Compound & Space group & Case & expt. & Functional & Remark & Result \\
\hline
Sc$_{2}$CuS$_{3}$Se & P$\bar{6}$m2, No. 187 & -1.5% uniaxial strain along [11-20] & - & PBE+D3(BJ) & - & unit-cell parameter a 3.754 Å; c 12.06 Å; D$_{calc}$ 3.750 g/cm³; average nearest-neighbor distance 2.424 Å; d$_{min}$(S–first shell) 2.155 Å; largest S–ligand distance in the first coordination shell 2.471 Å \\
Cu2O & Pn-3m & - & highest zone-centre phonon 79 meV (Γ4- (Γ15-) mode) & DFT (PBEsol) & without LO-TO splitting & highest phonon wavenumber at q = 0 (without LO–TO splitting) 660 cm⁻¹ \\
ordered SnS$_{0.5}$Se$_{0.5}$ & R$\bar{3}$m, No. 166 & -1.5% biaxial strain in the (11-20) plane, other dimensions held & - & DFT (PBEsol) & - & frequency of the lowest Γ-point optical mode (negative values denote imaginary frequencies) 53.66 cm⁻¹ \\
ordered In$_{0.5}$Al$_{0.5}$N & P3m1, No. 156 & - & - & DFT (PBEsol) & - & unit-cell parameter a 3.314 Å; c 10.85 Å; D$_{calc}$ 5.463 g/cm³; average nearest-neighbor distance 1.972 Å \\
PdCoGeSi & Pm, No. 6 & - & - & SevenNet-0 (machine-learned potential) & - & heat of formation -0.50 eV per atom \\
Heusler AuCuZn$_{2}$ & - & -1% uniaxial strain along [111] & unstrained AuCuZn2 (Fm-3m): volume 14.26 Å³/atom (diffraction) & SevenNet-l3i5 (machine-learned potential) & - & V/N 14.8 A^3/atom \\
Cd$_{3}$Ga$_{2}$O$_{6}$ & R3m, No. 160 & -3% uniaxial strain along [11-20] & - & DFT (PBEsol) & - & average transverse strain 1.381 % \\
HgInSnO$_{4}$ & Pmc2$_{1}$, No. 26 & - & - & MACE-MPA-0 (machine-learned potential) & - & frequency of the lowest Γ-point optical mode (negative values denote imaginary frequencies) -44.23 cm⁻¹ \\
shandite-type Rh$_{3}$Pb$_{2}$Se$_{2}$ & - & - & - & r2SCAN meta-GGA & - & heat of formation -0.39 eV per atom \\
nickel phosphorus trisulfide & - & free-standing 2D crystal, +4.5% biaxial strain in its plane & - & optB88-vdW & doubtful & frequency of the lowest Γ-point optical mode (negative values denote imaginary frequencies) 88.82 cm⁻¹ \\
La2ScAlO6 & P4/mmm & at 4 GPa & - & mBJ & doubtful & reciprocal of the direction-averaged inverse hole effective mass 0.854 m₀ \\
HfZrTi2O8 & I-4m2 & - & - & MACE-MPA-0 (machine-learned potential) & - & V/N 12.5 A^3/atom \\